formula, symmetry, case, theory, remark, result, experiment
Mo₂S₃Se, P3m1, -, hybrid DFT (HSE06), -, calculated widest gap near the Fermi level 1.240 eV; calculated gap between filled and empty levels 1.240 eV, "Mo2S3Se (alloy, P63/mmc): optical gap 1.79 eV (1 layer, photoluminescence)"
HfTiO4, P21212, "Ga substituting for Ti, 1 in 4", hybrid DFT (HSE06), -, calculated widest gap near the Fermi level 3.711 eV; calculated gap between filled and empty levels 0.000 eV; net spin moment of the cell 1 μB; largest spin moment on one atom 0.282 μB, "HfTiO4 (orthorhombic, Pbcn): optical gap 3.42 eV (film, annealed, indirect allowed transition, XPS Hf:Ti 0.38:0.62, optical absorption)"
MgSnGeO5, Amm2, -, hybrid DFT (HSE06), -, calculated widest gap near the Fermi level 3.680 eV; calculated gap between filled and empty levels 3.680 eV, -
CuPt-ordered GaAlAs₂, -, "point defect Si_{As} (next to 1 Al and 3 Ga), 1 out of 14", PBEsol+D3, -, calculated widest gap near the Fermi level 0.811 eV; calculated gap between filled and empty levels 0.000 eV, -
InGa₃SeS₃, P3m1, "point defect P_{Se}, 1 out of 4", PBEsol+D3(BJ), doubtful, calculated widest gap near the Fermi level 0.568 eV, -
cubic BP, -, "neutral point defect B_{P}, 54-atom simulation cell", hybrid DFT (HSE06), "doubtful: the moment doesn't fit the electron count, so bands are partly filled on this k-mesh", calculated widest gap near the Fermi level 1.585 eV; calculated gap between filled and empty levels 0.000 eV; net spin moment of the cell 1.25 μB; largest spin moment on one atom 0.143 μB, "undoped BP (zinc blende, F-43m): band gap 2.0 eV"
wurtzite GaN, -, "point defect P_{N}, 1 out of 18", DFT (LDA), -, calculated widest gap near the Fermi level 1.246 eV; calculated gap between filled and empty levels 1.246 eV, "undoped GaN (wurtzite, P63mc): band gap 3.44 eV (300 K)"
K2BiNbO6, Fm-3m, "Mo substituting for Bi, 1 in 4", DFT (r2SCAN), -, calculated widest gap near the Fermi level 0.572 eV; calculated gap between filled and empty levels 0.000 eV, -
Mo₄Se₅S₃, Cm, "neutral point defect Vac_{Se} (site 5 of 5), 24-atom simulation cell", HSE06@PBE, -, calculated widest gap near the Fermi level 0.617 eV; calculated gap between filled and empty levels 0.617 eV, -
Ti₅SiN₈, I-4, "point defect Al_{Ti} (site 1 of 2), 1 out of 10", DFT (r2SCAN), -, calculated widest gap near the Fermi level 1.462 eV; calculated gap between filled and empty levels 0.000 eV, -
Sc₃Ga₂AlN₆, Cm, "point defect S_{N} (site 4 of 6), 1 out of 18", HSEsol, "doubtful: the moment doesn't fit the electron count, so bands are partly filled on this k-mesh", calculated widest gap near the Fermi level 2.431 eV; calculated gap between filled and empty levels 0.000 eV; net spin moment of the cell 0.750 μB; largest spin moment on one atom 0.084 μB, -
Na₂H₆SeSO₁₀, P1, -, DFT (PBEsol), -, calculated widest gap near the Fermi level 4.037 eV; calculated gap between filled and empty levels 4.037 eV, -
YSc₂In₃N₆, Cm, "neutral point defect Sc_{In} (site 1 of 3), 24-atom simulation cell", DFT (PBEsol), -, calculated widest gap near the Fermi level 1.288 eV; calculated gap between filled and empty levels 1.288 eV, -
Ga₄Te₂SeS, P3m1, "point defect Hg_{Ga} (site 3 of 4), dopant: Hg, 6.25%", PBE+D3(BJ), "doubtful: the moment doesn't fit the electron count, so bands are partly filled on this k-mesh", calculated widest gap near the Fermi level 0.288 eV; calculated gap between filled and empty levels 0.000 eV, -
Zn₂SSe, P-4m2, -, DFT (LDA), -, calculated widest gap near the Fermi level 1.248 eV; calculated gap between filled and empty levels 1.248 eV, -
InGa₃Al₄N₈, Pm, "neutral point defect Ga_{Al} (site 1 of 4), 32-atom simulation cell", HSE06@PBE, -, calculated widest gap near the Fermi level 3.412 eV; calculated gap between filled and empty levels 3.412 eV, -
Na2Be3S4, P-6m2, -, HSE06@PBE, -, calculated widest gap near the Fermi level 3.439 eV; calculated gap between filled and empty levels 3.439 eV, -
MgAg6Cl8, Fm-3m, "neutral Ag vacancy, 30-atom cell", PBE0, -, calculated widest gap near the Fermi level 2.846 eV; calculated gap between filled and empty levels 0.000 eV; net spin moment of the cell 0.992 μB; largest spin moment on one atom 0.100 μB, -
HfZrO₄, I-4m2, -, r2SCANh, -, calculated widest gap near the Fermi level 5.520 eV; calculated gap between filled and empty levels 5.520 eV, -
InGa₄N₅, I-4, -, LAK, -, calculated widest gap near the Fermi level 1.909 eV; calculated gap between filled and empty levels 1.909 eV, "InGa4N5 (alloy, P63mc): band gap 2.66 eV (film, 45 nm, band-edge photoluminescence peak)"
CuH₂AsO₄, Pna2₁, -, HSE03, doubtful, calculated widest gap near the Fermi level 1.552 eV, -
In₃Ga₂AlN₆, P3m1, "neutral point defect Ga_{In} (site 1 of 3), 36-atom simulation cell", HSE06@PBE, -, calculated widest gap near the Fermi level 1.338 eV; calculated gap between filled and empty levels 1.338 eV, -
rock salt MgS, Fm-3m, "point defect Se_{S}, 1 out of 16", DFT (PBE), -, calculated widest gap near the Fermi level 2.652 eV; calculated gap between filled and empty levels 2.652 eV, -
ilmenite-type LiNbO₃, R-3, "neutral point defect Vac_{Nb}, 40-atom simulation cell", DFT (PBEsol), -, calculated widest gap near the Fermi level 2.642 eV; calculated gap between filled and empty levels 0.000 eV, undoped LiNbO3 (R3c): band gap 4.0 eV (approximate)